Within r²SCAN+rVV10, Zn [P6_3/mmc] (face: (0 0 1)) (remark: with most of the surface rearranged) is found to have a weighted surface energy of the Wulff shape of 0.81 J/m2, a surface area fraction of the dominant form on the equilibrium crystal shape of 42 %, a Wulff shape flatness of 1.53, an elongation of the equilibrium crystal shape of 1, an equilibrium morphology sphericity of 0.89 and a 5 nm particle formation energy of 0.108 eV atom⁻¹. In experiments on Zn (phase not stated), the mean surface energy is 0.83 J/m² (high temperature, printed temperature unit doubtful).
A (110) slab of antiperovskite PdCu3N was studied in r2SCAN meta-GGA, where its workfunction equals 4.67 eV.
KBaScWO6 [P4/nmm] was studied in TASK, where its calculated min. direct gap minus Eg (TASK mGGA) equals 0.01 eV.
Within r²SCAN+U, a (103) slab of Ti2O3 [Immm] (on: cation) is found to have a ΔE_ads(CO) at a metal/metalloid cation site of -0.93 eV.
Within r²SCAN+rVV10, Ba3Ge4 [P-4m2] is found to have an atomic volume of 30.6 Å3/atom. In experiments on Ba3Ge4 (Cmmm), the volume is 31.12 Å³/atom (diffraction).
Within HSE06+D3, Ca3Cd2O4(OH)F [R-3m] is found to have an atomic volume of 12.5 Å3/atom.
Within DFT-LDA, Sr10Mg21Ge15 [I4/m] is found to have a volumetric mass density of 3.88 g cm⁻³, a ΔE vs. competing phases of 29 meV per atom and a total DOS at the Fermi energy of 0.20 per eV per atom.
Within r2SCAN meta-GGA, YHfB4 [P6/mmm] is found to have an atomic volume of 10.9 Å3/atom.
Hf2TiN3 [I4/mmm] was studied in r2SCAN meta-GGA, where its volumetric mass density equals 11.21 g cm⁻³, its ΔE vs. competing phases equals 31 meV per atom, its cohesion energy equals 7.19 eV atom⁻¹ and its total DOS at the Fermi energy equals 0.34 per eV per atom.
Within r2SCAN meta-GGA, CsLiMnAs2 [I-4m2] is found to have a highest magnetic moment on any atom of 3.64 Bohr magnetons, a μ0M of 0.26 T, a magnitude of the spin polarisation of the Fermi-level density of states of 100 % and an energy advantage of parallel spin alignment over the best alternative arrangement of 5.4 meV per magnetic atom.
Within r2SCAN meta-GGA, BaAg2SnS4 [I222] is found to have a formation energy from the elements of -0.93 eV atom⁻¹.
H_{i} in L10 NiPt was studied in r2SCAN meta-GGA, where its H–host binding energy for a single guest atom equals -0.34 eV, its V(host + one H atom) − V(host) equals 5.4 Å³, its change in the cell's net magnetic moment due to a single hydrogen interstitial equals -0.25 Bohr magnetons and its total moment difference M_tot(host) − M_tot(host + one H atom) equals 0.25 Bohr magnetons.